DFT results

hexagonal Na₃Sb by GW (G0W0 from PBE) -> computed minimum vertical band gap 0.999 eV [expt.: band gap = 1.1 eV (α)]
NbFeSb in F-43m by GLLB-SC -> computed minimum vertical band gap 2.038 eV
Al₂BAs₃ in P3m1, no. 156 by HSE06@PBE -> computed minimum vertical band gap 1.143 eV
antifluorite Na₂Se in Fm3̄m, no. 225 by r2SCAN+D3(BJ) -> computed minimum vertical band gap 2.737 eV
B1 CaSe by LDA -> computed minimum vertical band gap 2.704 eV [expt.: smallest direct gap = 4.9 eV (NaCl structure, 2 K, at X)]
InScN2 in R3m, on the lattice of InAlN2 by PBEsol -> computed minimum vertical band gap 1.755 eV
rock-salt LiCl in Fm3̄m, no. 225 by HSE03 -> computed minimum vertical band gap 7.693 eV [expt.: band gap = 9.4 eV (rock salt, mostly low-temperature values)]
rutile SnO2 in P42/mnm, at 1.5 GPa by PBEsol -> computed minimum vertical band gap 0.916 eV [expt.: SnO2 (rutile, P42/mnm) at ambient pressure: band gap = 3.7 eV (0 K)]
GaAl₂N₃ in P3m1, no. 156, ε_biax = -1% in the (0001) plane by HSE06 -> computed minimum vertical band gap 4.385 eV [expt.: GaAl2N3 (alloy, P63mc): band gap = 4.87 eV (film, optical transmittance and reflectance)]
BaCd₂P₂ in P3̄m1, no. 164 by PBE -> computed minimum vertical band gap 0.864 eV [expt.: band gap = 1.46 eV (powder, photoluminescence)]
wurtzite GaN in P6₃mc, no. 186, uniaxially strained by -2% along [0001] by HSE06@PBE -> computed minimum vertical band gap 3.263 eV [expt.: unstrained GaN (hexagonal, P63mc): band gap = 3.4 eV]
wurtzite AlN in P63mc by r2SCAN+rVV10 -> computed minimum vertical band gap 4.918 eV [expt.: band gap = 6.2 eV (wurtzite, 300 K, direct)]
inverse perovskite LiBaF₃ by GW (G0W0 from PBE) -> computed minimum vertical band gap 9.881 eV [expt.: optical gap = 10.08 eV (single crystal, VUV absorption edge)]
RbLuSe₂ in R3̄m, no. 166, fixed RbLuS₂ cell by r2SCAN -> computed minimum vertical band gap 2.851 eV
Ca₃PCl₃ in Pm3̄m, no. 221, ε_biax = -3% in the (001) plane by PBEsol -> computed minimum vertical band gap 1.455 eV
zinc-blende GaP in F-43m by r2SCAN -> computed minimum vertical band gap 2.279 eV [expt.: smallest direct gap = 2.78 eV (zincblende, 300 K)]
beta-cristobalite SiO₂ in I4̄2d, no. 122, ε_biax = -3% in the (001) plane by PBEsol -> computed minimum vertical band gap 5.951 eV [expt.: unstrained SiO2 (P42/mnm): optical gap = 8.75 eV (single crystal, 290 K, optical absorption threshold)]
KBr in Fm3̄m, no. 225, fixed RbBr cell by HSE06@PBE -> computed minimum vertical band gap 5.252 eV [expt.: unstrained KBr (rock salt, Fm-3m): band gap = 7.4 eV (mostly low-temperature values)]
hexagonal diamond Si in P6₃/mmc, no. 194 by LDA (VWN) -> computed minimum vertical band gap 0.938 eV [expt.: Si (diamond, Fd-3m): smallest direct gap = 3.4 eV (approximate)]
α-B in R3̄m, no. 166, -2.4% equibiaxial strain in (101̄0), other strain components zero by HSE06@PBE -> computed minimum vertical band gap 2.184 eV [expt.: B (amorphous): smallest direct gap = 2.08 eV (298 K, onset of direct absorption, tentative assignment, 0.37 um film, optical absorption)]
YScAl₂N₄ in P4mm, no. 99 by r2SCAN -> computed minimum vertical band gap 0.627 eV
Cd₂SSe in P4̄m2, no. 115, uniaxially strained by -1% along [001] by HSE06@PBE -> computed minimum vertical band gap 1.654 eV
antifluorite Li₂S in Fm3̄m, no. 225, under +1.5% shear between [110] and [001] by GW (G0W0 from PBE) -> computed minimum vertical band gap 6.038 eV
C in Fd3̄m, no. 227, 20 GPa by LDA -> computed minimum vertical band gap 5.744 eV [expt.: C (Fd-3m) at ambient pressure: smallest direct gap = 7.3 eV (ultraviolet reflectance with Kramers-Kronig analysis)]
NaH in Fm3̄m, no. 225 by GW (G0W0 from PBE) -> computed minimum vertical band gap 7.035 eV
ScGaN₂ in R3̄m, no. 166, ε_biax = -0.5% in the (0001) plane by WC -> computed minimum vertical band gap 2.840 eV
GaAl3N4 in I-42m, -1.5% biaxial strain in the (100) plane by GLLB-SC -> computed minimum vertical band gap 5.557 eV [expt.: Al0.75Ga0.25N (alloy, wurtzite, P63mc): band gap = 5.25 eV (film, 300 K, deep-UV photoluminescence)]
InAl₂P₂Sb in I4̄m2, no. 119 by mBJ -> computed minimum vertical band gap 1.638 eV
ZrPtGe in F4̄3m, no. 216, ε_biax = +1% in the (111) plane by GW (G0W0 from PBE) -> computed minimum vertical band gap 2.298 eV
cubic BaF₂, uniaxially strained by -1.2% along [001] by B3LYP -> computed minimum vertical band gap 9.199 eV [expt.: unstrained BaF2 (fluorite, Fm-3m): smallest direct gap = 11.0 eV (single crystal, Γ15-Γ1 interband transition, above exciton peak, reflection spectra)]
GaBAs₂ in P4̄m2, no. 115 by HSE06@PBE -> computed minimum vertical band gap 0.981 eV
MgZnO2 in P-6m2, -2% biaxial strain in the (0001) plane by optB88-vdW -> computed minimum vertical band gap 2.128 eV [expt.: MgZnO2 (alloy, P63mc): band gap = 4.5 eV (film)]